Simulation summary

orthorhombic ordered GaAs$_{0.4}$Sb$_{0.6}$(100) surface in Imm2, 8.4 Å slab by HSEsol -> computed min. direct gap 1.315 eV
Cs2PtI6 in Fm-3m, (111) surface, 19.5 Å film by HSE06@PBE -> computed min. direct gap 1.458 eV; vs experimental value: bulk Cs2PtI6 (Fm-3m): band gap = 1.3 eV (powder, experimental gap)